Simulation summary

Experiment gives bulk GeBiSbTe4 (trigonal, R-3m) a band gap of 0.2 eV. When a two-dimensional crystal of monoclinic GeBiSbTe4 (P2_1/m, monoclinic) (1L) is calculated with GLLB-SC, the computed band gap is 1.54 eV.
We ran PBE+D3 on the (11-20) surface of rhombohedral ZnGeN2 (zinc germanium nitride) (R3m, rhombohedral) (9.5 Å thick layer) and found that its ionization potential is 5.31 eV.
We ran MACE-MPA-0 (machine-learned potential) on the orthorhombic SiGe (100) surface (Iba2, orthorhombic) (H-capped slab of thickness 13.5 Å) and found that its surface energy relative to the bulk and H2 molecules is 0.090 J/m².
We ran GGA-PBE on the neutral O self-interstitial in monoclinic LiFeTiO4 (C2, monoclinic) (28-atom supercell, referenced to the pure elements) and found that its formation energy is 2.05 eV.
We ran GGA-PBE on a Br substitutional on S in tetragonal Li2Mg3As2S (P4/mmm, tetragonal) (substitution level 1/4) and found that its density of states within about 0.4 eV of the Fermi level is 0.156 states/eV per atom.
We ran r²SCAN on a Hg substitutional on Al in rhombohedral AlInGa2O6 (R3, rhombohedral) (substitution level 1/4) and found that its substitution energy is 9.62 eV.
When orthorhombic ZrTa3Si2Ge2 (Fmmm, orthorhombic) is calculated with PET-OMAD-S (machine-learned potential), the bulk modulus is 164 GPa.
When a Cr substitutional on Sn in triclinic Cd2Sn2GeO8 (P-1, triclinic) (substitution level 1/4) is calculated with GGA-PBEsol (remark: doubtful: it relaxed to a cell whose proportions differ from the given one's by over 8%), the computed widest gap near the Fermi level is 0.624 eV and the computed gap between filled and empty levels is 0.000 eV.
We ran GGA-PBEsol on TiMoSi2 (P21/m) and found that its shortest distance between two atoms is 2.485 Å.
In experiments on CsCdBr3 (Pm-3m), a = 5.33 Å (diffraction). In experiments on CsCdBr3 (hexagonal, P63/mmc), the density is 4.77 g/cm³. When cubic cesium cadmium bromide is calculated with r²SCAN, the lattice constant a is 5.545 Å, the density is 4.724 g/cm³, the mean distance to the nearest neighbour is 3.002 Å and the mean distance from Cd to its 6 nearest neighbours is 2.773 Å.
When a sheet of Hf2ReS3Se3 is calculated with GGA-PBE, the formation energy is -0.98 eV/atom.
When orthorhombic PdIrCo6 (Pmm2, orthorhombic) is calculated with GGA-PBEsol, the density of states within about 0.4 eV of the Fermi level is 1.047 states/eV per atom, the spin polarisation near the Fermi level is -35.85 %, the largest spin moment on one atom is 1.783 μB and the energy of mixing from IrCo3 and PdCo3 in the P-6m2 structure is 19.05 meV/atom.
We ran HSE03 on SiGe3N4O2 (P1) and found that its computed band gap is 4.37 eV.
We ran optB88-vdW on monoclinic HfTiN2Cl2 (P2_1/m, monoclinic) and found that its formation energy is -2.02 eV/atom.
When the (111) surface of vacancy-ordered double perovskite Cs2WCl6 (Fm-3m) (18.3 Å film) is calculated with GGA-PBEsol (remark: doubtful: the average over energy may be far from the value at the Fermi level itself, and can even change the other way), the density of states within about 0.2 eV of the Fermi level is 1.489 states/eV per atom.
We ran DFT-LDA on Al substituting for Ge in GeSb2Te4 (R3m) (1 in 4) and found that its substitution energy is -0.38 eV.
We ran GGA-PBEsol on the monoclinic NiCu3 (010) surface (C2/m, monoclinic) (6.3 Å thick layer) and found that its mean distance to the nearest neighbour is 2.418 Å, its distance between the film's outermost nuclei is 4.909 Å and its shortest distance between two atoms is 2.340 Å.
When the (110) surface of cubic Li (lithium) (Fm-3m, cubic) (9.2 Å thick layer) is calculated with GGA-PBE, the density of states within about 0.2 eV of the Fermi level is 0.574 states/eV per atom.
When monoclinic HfTiO4 (hafnium titanate) (C2/m, monoclinic) is calculated with GGA-PBE, the volume is 13.5 Å³/atom.
When orthorhombic HfTa2TiO8 (Cmm2, orthorhombic) is calculated with SevenNet-l3i5 (machine-learned potential), the bulk modulus is 194 GPa.
We ran GGA-PBEsol on a two-dimensional crystal of Mo2Se2TeS and found that its work function is 4.98 eV.
When a neutral S vacancy in In4Se3S (P3m1) (32-atom cell) is calculated with HSE06@PBE, the computed widest gap near the Fermi level is 0.823 eV and the computed gap between filled and empty levels is 0.823 eV.
We ran revPBE+D3(BJ) on monoclinic NaGaSiGeO6 (C2, monoclinic) (remark: doubtful: it includes the strain energy of another functional's geometry) and found that its formation energy is -2.05 eV/atom.
We ran RPBE on Li2PdPt2SN8 (C2/m) (remark: doubtful: it includes the strain energy of another functional's geometry) and found that its energy of mixing from Li2Pd3SN8 and Li2Pt3SN8 in the R-3m structure is -6.305 meV/atom.